Calculated properties

At the SevenNet-0 (machine-learned potential) level, B27 titanium monosilicide shows an atomic volume of 15 Å3/atom.

According to Vashishta (force field), β-tridymite silica [P63/mmc] (-1.2% biaxial strain in the (0001) plane) has an atomic volume of 17 Å3/atom. Experiment gives unstrained SiO2 (P63/mmc) a volume of 15.23 Å³/atom (diffraction).

According to MACE-MPA-0 (machine-learned potential), lanthanum aluminate (LaAlO3) [P-3m1] has an atomic volume of 13 Å3/atom. In the lab, LaAlO3 (Pm-3m) shows a volume of 11.11 Å³/atom (diffraction).

At the PBE level, B1 zirconium nitride shows an atomic volume of 12 Å3/atom. In experiments on it, the volume is 11.99 Å³/atom (diffraction).

According to PBE, IrCo3 [R-3m] has an atomic volume of 12 Å3/atom.

According to PET-OMat-S (machine-learned potential), WMoN2 [P3m1] (+1.5% biaxial strain in the (0001) plane) has an atomic volume of 10 Å3/atom.

According to LDA, tantalum carbide (TaC) [P63/mmc] has an atomic volume of 13 Å3/atom. Experiment gives TaC (Fm-3m) a volume of 11.04 Å³/atom (diffraction).

At the r2SCAN+D3(BJ) level, NbSn2S5Se [P3m1] shows an atomic volume of 22 Å3/atom.

According to AM05, CaSnGe2 [P4/mmm] has an atomic volume of 22 Å3/atom.

At the PBE level, PdAg3Au2Sn2 [Pm] shows an atomic volume of 19 Å3/atom.

According to MACE-MPA-0 (machine-learned potential), TlCaCl3 [Pm-3m] has an atomic volume of 32 Å3/atom.

According to MACE-MPA-0 (machine-learned potential), RuCo3Si4 [R3] (+1% biaxial strain in the (0001) plane) has an atomic volume of 12 Å3/atom.

At the PBE level, CuZnSn2O6 [R3] (at 4 GPa) shows an atomic volume of 12 Å3/atom.

According to PBEsol, ordered W0.25Mo0.75N [C2/m] (+1.2% biaxial strain in the (100) plane) has an atomic volume of 10 Å3/atom.

At the PET-MAD-S 1.6 (machine-learned potential) level, K2TaNbO6 [Pm] (-2.25% biaxial strain in the (001) plane) shows an atomic volume of 13 Å3/atom.

According to Stillinger-Weber (force field), ordered ZnS0.75Te0.25 [Cm] (at 2 GPa) has an atomic volume of 22 Å3/atom.